First-principles data

SC16 GaAs (space group Pa-3); GFN1-xTB (tight binding); minimum optical phonon frequency ω_min at the Γ point (imaginary modes negative): 52.50 cm-1
TaWMo₂As₄ (space group No. 25), on the lattice of TaWMo2P4; r2SCAN+D3(BJ)-ATM; theoretical band gap: 0.00 eV
NbSiSb (space group P4/nmm); HSE; theoretical band gap: 0.00 eV
NaCdIrH₆ (space group No. 216), at 5 GPa; GGA-PBEsol (remark: without LO-TO splitting); ω_max(Γ): 2110 cm-1
SrPdP (space group No. 109), -0.5% uniaxial strain along [100]; HSE; theoretical band gap: 0.00 eV
C54 TiSi2 (space group Fddd), -1.2% uniaxial strain along [100]; HSE; V/N: 13.7 Å3/atom [observed: unstrained TiSi2 (Fddd): volume 14.14 Å³/atom (diffraction)]
cubic BaFeO3 (space group Pm-3m), -1.2% biaxial strain in the (111) plane; r2SCAN+SOC; magnetic moment per atom: 0.80 μ_B/atom [observed: unstrained BaFeO3 (cubic perovskite, Pm-3m): saturation moment per atom 0.7 μB (powder, in a saturating field, magnetisation)]
ordered HfAuIn₀.₂₅Ga₀.₇₅ (space group No. 215); GGA-PBEsol; minimum optical phonon frequency ω_min at the Γ point (imaginary modes negative): 80.83 cm-1
ordered Ga₀.₇₅Al₀.₂₅P₀.₂₅As₀.₇₅ (space group No. 25), +1.5% uniaxial strain along [010]; r²SCAN; minimum optical phonon frequency ω_min at the Γ point (imaginary modes negative): 73.45 cm-1; one-third of the trace of the high-frequency dielectric tensor: 10.22; zero-frequency electronic refractive index (directional average): 3.197
SrYRu₂Ge₂ (space group No. 99); r²SCAN; heat of formation: -0.62 eV atom⁻¹
LiLu₂NbO₆ (space group No. 146); HSE; V/N: 12.9 Å3/atom
TaZnGe₂ (space group No. 129); r²SCAN; density: 10.13 g cm⁻³; mean NN distance: 2.644 angstrom; a-axis lattice constant: 3.674 angstrom; lattice parameter c: 9.513 angstrom; average Zn-site bond length (8 nearest neighbors): 2.627 angstrom